DFT results

Compound	Symmetry	Functional	Calculated direct band gap [eV]	experimental value
open-framework Si (Si24)	Cmcm	HSE	1.08	smallest direct gap 1.39 eV (powder, optical absorption edge)